DFT results

We ran DD-r2SCANH on Al at the Ti position in TiS3 (space group P2_1/m) (1 of 8 replaced) (remark: doubtful) and found that its calculated largest gap near EF is 0.681 eV, its total spin magnetic moment of the cell is 0.500 μB and its maximum local spin moment is 0.073 μB. When undoped TiS3 (P21/m) is measured, the band gap is 1.0 eV. We ran HSE on Ta at the Hf position in HfTi3Al2 (space group P-3m1) (1 of 6 replaced) and found that its DOS near EF (about ±0.4 eV) is 0.689 states/eV per atom. We ran GGA-PBEsol on Ti12SnPb3 (space group Imm2) and found that its formation energy is -0.18 eV per atom. We ran HSE on a neutral Te-on-Sn antisite in SrSn2Te3 (space group P-3m1) (24-atom cell, from the pure elements) (remark: doubtful: it includes the strain energy of another functional's geometry) and found that its E_f is 2.08 eV. We ran mBEEF on Ga at the Si position (site 2 of 5) in Sn2Si5C6Ge (space group Cm) (20% Ga-doped) and found that its DOS near EF (about ±0.4 eV) is 0.154 states/eV per atom. We ran vdW-DF2 on the (10-11) surface of Co2NiCu2 (space group R-3m) (8.5 Å film) (remark: doubtful: it includes the strain energy of another functional's geometry) and found that its surface energy γ is 1.78 J/m2. We ran r²SCAN on the (100) surface plane of LuCoH3 (space group Cmcm) (7.1 Å thick) and found that its CBM depth below vacuum is 2.95 eV. We ran r2SCAN+SOC on the (110) surface plane of IrRhZnAl (space group F-43m) (6.3 Å thick) and found that its surface energy γ is 2.19 J/m2. When the (010) surface plane of K3Na2I5 (space group Immm) (10.3 Å thick) is calculated with GGA-PBEsol, the surface energy γ is 0.09 J/m2. When the (11-20) surface plane of MgBiO3 (space group R-3) (11.1 Å thick) is calculated with r2SCAN+D3(BJ)-ATM, the valence band maximum below the vacuum level is 6.09 eV. When neutral Al on the B site in GaAlBN3 (space group Cmc2_1) (24-atom simulation cell, with respect to the elemental phases) is calculated with r²SCAN, the E_f is -1.14 eV. When a neutral vacancy on the O sublattice (site 1 of 4) in Na2SVO4F3 (space group P-1) (44-atom supercell) is calculated with HSE, the calculated HOMO-LUMO gap is 3.176 eV, the total spin magnetic moment of the cell is 8 μB and the maximum local spin moment is 1.639 μB. When a neutral vacancy on the Ca sublattice in CaPtGa (space group P-6m2) (36-atom supercell) is calculated with r2SCAN+SOC, the DOS near EF (about ±0.4 eV) is 0.515 states/eV per atom. When the (100) surface of Mo6Ag (space group Fmmm) (7.8 Å film) is calculated with EAM (force field), the surface energy γ is 2.22 J/m2. We ran r2SCAN+SOC on a neutral La-on-Au antisite in LaAuAl (space group Imm2) (24-atom cell) and found that its DOS near EF (about ±0.4 eV) is 0.648 states/eV per atom. We ran HSE06+D3(BJ) on a nanosheet of NbMoSe3Te (space group Pmn2_1) (layer count 1) and found that its DOS near EF (about ±0.2 eV) is 0.517 states/eV per atom. We ran r²SCAN on InGa7 (space group I4/mmm) (remark: doubtful: the cell and its end members may not have kept one structure) and found that its mixing enthalpy (reference states: In and Ga, both in space group I4/mmm) is 29.26 meV/atom. We ran LDA on the (101) surface plane of Zr2Ni2Ag (space group P4/mbm) (8.9 Å thick) and found that its DOS near EF (about ±0.2 eV) is 0.911 states/eV per atom. We ran PET-MAD-S 1.6 (machine-learned potential) on a neutral vacancy on the Ag sublattice in Ca4PdAu2Ag (space group R-3m) (32-atom simulation cell, with respect to the elemental phases) and found that its E_f is 0.44 eV. When MgAg3In3 (space group R-3) is calculated with PET-OMAD-S (machine-learned potential), the V/N is 21.7 Å3/atom. We ran GGA-PBEsol on TiWCo3Al3 (space group P-4m2) and found that its DOS near EF (about ±0.4 eV) is 1.015 states/eV per atom, its DOS spin polarization near EF is 0.57 % and its maximum local spin moment is 0.150 μB. We ran r²SCAN on a neutral vacancy on the Si sublattice in LaCu2GeSi (space group I4mm) (25-atom simulation cell, with respect to the elemental phases) and found that its E_f is 2.33 eV. We ran HSE on the (11-20) surface plane of BaGeOsO6 (space group P312) (10.3 Å thick) and found that its valence band maximum below the vacuum level is 6.55 eV. When a neutral Sb interstitial in In3As2Sb (space group P-3m1) (24-atom supercell) is calculated with GGA-PBEsol, the DOS near EF (about ±0.4 eV) is 0.345 states/eV per atom. When S substituting for O (site 1 of 2) in CaZn2TeO6 (space group R3) (1 in 24) is calculated with LDA (remark: doubtful: it includes the strain energy of another functional's geometry), the ΔE_sub is 3.14 eV. When the (110) surface plane of Sc4Rh5In (space group P4/mmm) (4.5 Å thick) is calculated with PET-OMAD-S+D3(BJ) (machine-learned potential), the surface energy γ is 2.18 J/m2. We ran HSE on Cd at the In position in YCo2In (space group Pmma) (1 of 8 replaced) (remark: doubtful: it includes the strain energy of another functional's geometry) and found that its ΔE_sub is 0.20 eV. We ran MACE-MPA-0 (machine-learned potential) on the (10-10) surface of Zr3Co2PtAl3 (space group P-62m) (18.0 Å film) and found that its surface energy γ is 1.95 J/m2. When a neutral Hg vacancy in MgHgI2 (space group P63/mmc) (32-atom cell, from the pure elements) is calculated with HSE, the E_f is -0.09 eV. We ran r2SCAN-L on the (010) surface plane of ScPt2Si (space group Cmcm) (14.6 Å thick) and found that its E_vac − EF is 3.56 eV. We ran HSE on the (110) surface plane of TaMo2 (space group P4/mmm) (6.7 Å thick) and found that its calculated bandgap is 0.00 eV. When In3GaSe4 (space group Cm) is calculated with r2SCAN+D3(BJ), the calculated largest gap near EF is 0.935 eV and the calculated HOMO-LUMO gap is 0.935 eV.